{"compound": "orthorhombic La3TaS7", "space_group": "Cmcm, No. 63", "system": "+2% biaxial strain in the (001) plane", "method": "r2SCAN", "strain energy [meV per atom]": 7.778, "average in-plane stress (tensile positive) [GPa]": 2.555}
{"compound": "orthorhombic ordered Mg0.5Hg0.5Te", "space_group": "Pmn21, No. 31", "system": "-0.75% uniaxial strain along [010]", "method": "r2SCAN", "conduction-band effective mass [m_0]": 0.11}
{"compound": "triclinic C10H22MnN4O16P4", "space_group": "P-1, No. 2", "method": "rVV10", "remark": "doubtful", "conduction-band effective mass [m_0]": 7.12}
{"compound": "Cs2BaZn2S4", "space_group": "C2/m", "method": "SevenNet-0+D3(BJ) (machine-learned potential)", "ΔE_f [eV per atom]": -1.3}
{"compound": "rhombohedral Bi3InS2Te4", "space_group": "R3m, No. 160", "method": "r2SCAN+D3(BJ)", "ρ_calc [g/cm3]": 7.133, "mean nearest-neighbor separation [angstrom]": 2.946, "lattice parameter a [angstrom]": 4.202, "lattice parameter c [angstrom]": 60.12, "mean distance between the indium site and the 3 closest atoms [angstrom]": 2.655}
{"compound": "orthorhombic Bi2SbS4", "space_group": "Imma, No. 74", "method": "optB86b-vdW", "remark": "doubtful: it includes the strain energy of another functional's geometry", "ΔE_f [eV per atom]": -0.4}
{"compound": "orthorhombic Sc3InGaN5", "space_group": "Imm2, No. 44", "method": "r2SCAN", "V/N [Å3/atom]": 11}
{"compound": "orthorhombic MnFe8Pt2Pd", "space_group": "Amm2, No. 38", "system": "+2.25% shear strain between [001] and [010]", "method": "HSE06", "remark": "not the ground state", "spin polarization near the Fermi level [%]": -49.77, "highest spin moment of any atom [μB]": 4.089}
{"compound": "CdBe2S3", "space_group": "Cc", "system": "on the lattice of MgBe2S3", "method": "HSE06", "onset of the high-absorption region (α ≥ 10/μm) [eV]": 4.936, "R(589 nm) [%]": 15.85, "refractive index at 589 nm": 2.323, "extinction coefficient k at 589 nm": 0.000, "refractive index at 193 nm": 3.135, "extinction coefficient k at 193 nm": 0.948}
{"compound": "triclinic C7H6ClNO2", "space_group": "P-1, No. 2", "method": "r2SCAN+D3(BJ)", "V/N [Å3/atom]": 10, "observed": "volume 10.99 Å³/atom (293 K, diffraction)"}
{"compound": "rhombohedral Cd2Zn5S7", "space_group": "R3m, No. 160", "method": "r2SCAN", "ΔE_f [eV per atom]": -0.9}
{"compound": "rhombohedral LuNi4Ga2Al", "space_group": "R-3m, No. 166", "system": "-0.5% biaxial strain in the (10-10) plane", "method": "MACE-MPA-0 (machine-learned potential)", "strain energy [meV per atom]": 0.225, "average in-plane stress (tensile positive) [GPa]": -0.518}
{"compound": "Sb4Se3", "space_group": "R-3m", "system": "-3% biaxial strain in the (0001) plane", "method": "HSE06+D3(BJ)", "strain energy [meV per atom]": 13.29, "average in-plane stress (tensile positive) [GPa]": -2.797}
{"compound": "Ba2TiSnO6", "space_group": "P4/mmm", "method": "rigid-ion Morse (force field)", "V/N [Å3/atom]": 13}
{"compound": "In2AlSb3", "space_group": "Cmcm", "method": "SevenNet-l3i5 (machine-learned potential)", "remark": "doubtful: it relaxed to a cell whose proportions differ from the given one's by over 8%", "energy relative to the I4/mmm ordering [meV per atom]": -14.00}
{"compound": "Ba2CaTaS6", "space_group": "C2/m", "method": "SevenNet-0 (machine-learned potential)", "lowest zone-center optical phonon frequency (negative if imaginary) [cm⁻¹]": 33.12}
{"compound": "tetragonal ZrIr6Al", "space_group": "P4/mmm, No. 123", "method": "MACE-MPA-0 (machine-learned potential)", "G_VRH [GPa]": 129.8, "isotropic Young's modulus in the Voigt–Reuss–Hill (VRH) scheme [GPa]": 337.0, "elastic tensor component C11 [GPa]": 394.8, "elastic tensor component C12 [GPa]": 211.9, "elastic tensor component C13 [GPa]": 223.9, "elastic tensor component C33 [GPa]": 399.0}
{"compound": "tetragonal Y6Co4AgAu", "space_group": "I4/mmm, No. 139", "method": "r2SCAN", "remark": "doubtful; without LO-TO splitting", "maximum zone-center phonon frequency (no LO-TO splitting) [cm⁻¹]": 183}
{"compound": "orthorhombic C3Si", "space_group": "Pmma, No. 51", "system": "+1.5% biaxial strain in the (001) plane", "method": "HSE06", "lattice parameter a [angstrom]": 2.831, "b [angstrom]": 2.842, "lattice parameter c [angstrom]": 8.056, "ρ_calc [g/cm3]": 3.285, "mean nearest-neighbor separation [angstrom]": 1.699, "smallest first-neighbour distance of carbon [angstrom]": 1.652}
{"compound": "orthorhombic Zr3Pt3Al2Ga", "space_group": "Amm2, No. 38", "method": "MN15-L", "R(589 nm) [%]": 58.45, "refractive index at 589 nm": 3.720, "extinction coefficient k at 589 nm": 3.679, "refractive index at 193 nm": 1.641, "extinction coefficient k at 193 nm": 2.118}
{"compound": "monoclinic In2GaAs3", "space_group": "C2/m, No. 12", "method": "r2SCAN", "density of electronic states g(E) within roughly 0.4 eV on either side of the Fermi level [states/eV per atom]": 0.291}
{"compound": "tetragonal ZrNbSi2Bi2", "space_group": "P4mm, No. 99", "system": "-2.4% uniaxial strain along [001]", "method": "vdW-DF-cx", "remark": "doubtful", "density of electronic states g(E) within roughly 0.2 eV on either side of the Fermi level [states/eV per atom]": 0.329}
{"compound": "ZnSiSbAs", "space_group": "I212121", "method": "AM05", "theoretical E_g [eV]": 0.3}
{"compound": "cubic Cr6InSi", "space_group": "Pm-3, No. 200", "system": "-1% biaxial strain in the (001) plane", "method": "LDA", "density of electronic states g(E) within roughly 0.2 eV on either side of the Fermi level [states/eV per atom]": 0.611}
{"compound": "tetragonal CsPbBr3", "system": "-2% uniaxial strain along [001]", "method": "HSE06", "average transverse strain [%]": 0.627}
{"compound": "Y2AlSi", "space_group": "Amm2", "method": "optB86b-vdW", "theoretical E_g [eV]": 0.0}
{"compound": "rhombohedral CdTiBr6", "space_group": "R-3, No. 148", "method": "vdW-DF-cx", "ΔE_f [eV per atom]": -1.3}
{"compound": "orthorhombic Na2CdSiSeS3", "space_group": "Cmc21, No. 36", "method": "HSE06", "ρ_calc [g/cm3]": 3.418, "mean nearest-neighbor separation [angstrom]": 2.418, "lattice parameter a [angstrom]": 10.26, "b [angstrom]": 10.53, "lattice parameter c [angstrom]": 6.507}
{"compound": "tetragonal Sr4Ir4Ga2PbGe", "space_group": "I4mm, No. 107", "method": "PBEsol", "V/N [Å3/atom]": 23}
{"compound": "trigonal GeSb4STe6", "space_group": "P-3m1, No. 164", "method": "LDA", "V/N [Å3/atom]": 29}
{"compound": "rhombohedral Ga2NAs", "space_group": "R3m, No. 160", "system": "+0.8% biaxial strain in the (0001) plane", "method": "LDA", "density of electronic states g(E) within roughly 0.2 eV on either side of the Fermi level [states/eV per atom]": 0.125, "strain energy [meV per atom]": 1.358, "average in-plane stress (tensile positive) [GPa]": 1.577}
{"compound": "monoclinic Fe5Si", "space_group": "C2/m, No. 12", "system": "spins ferromagnetic", "method": "r2SCAN", "density of electronic states g(E) within roughly 0.2 eV on either side of the Fermi level [states/eV per atom]": 0.530, "spin polarization near the Fermi level [%]": -30.78, "highest spin moment of any atom [μB]": 2.699}